First-principles data

Crystal  Space group  System  Method  Result  lab value
B3 AlP  -  -  PBE+D3(BJ)  volume per atom 20.4 Å3/atom  -
hexagonal MnBi(10-10) surface  #194  3.7 Å thick film  PBE  average nearest-neighbour interatomic distance 2.810 angstrom; distance between the top and bottom atomic planes of the slab 2.167 angstrom; shortest interatomic distance 2.810 angstrom  -
2H-TaS2  P63/mmc  sheet, 2 layers  LDA  electron work function 6.19 eV  TaS2 (P63/mmc): work function 5.6 eV
AgGaTe2  I-42d  Zn substituting for Ag, 1 in 8  PBEsol  ΔE<sub>sub</sub> 0.30 eV  -
tetragonal ordered Hf<sub>0.5</sub>Zr<sub>0.5</sub>SiS  #99  -  PBE  cell parameter a 3.536 angstrom; c 8.138 angstrom; mass density 6.364 g/cc; average nearest-neighbour interatomic distance 2.607 angstrom; avg. distance from S to its 5 NNs 2.703 angstrom  -
trigonal TaMoN<sub>2</sub>(10-10) surface  #164  9.9 Å thick film  PBEsol  E<sub>surf</sub> 2.30 J/m2  -
Pd6GeSi2  P3  -  revPBE  near-Fermi-level density of states (DOS, window half-width ≈ 0.4 eV) 0.225 states/eV per atom  -
GaAl5P4Sb2  P1  neutral Sb vacancy (next to 4 Al), 24-atom cell  r2SCAN  computed gap between the highest occupied and lowest unoccupied levels 0.000 eV  -
Rb2SiF6  Fm-3m  (110) surface, 12.2 Å film  r2SCAN  VBM depth below vacuum 8.51 eV  -
orthorhombic ordered Ga<sub>0.5</sub>Al<sub>0.5</sub>N(100) surface  #31  7.9 Å thick film  MACE-MPA-0 (machine-learned potential)  E<sub>surf</sub> 1.82 J/m2  -
Li2CuAlAs2  R3m  -  PET-MAD-S 1.6 (machine-learned potential)  formation energy from the elements -0.56 eV per atom  -
monoclinic ordered NiPtGe<sub>0.5</sub>Si<sub>1.5</sub>  #6  -  r2SCAN  volume per atom 13.9 Å3/atom  -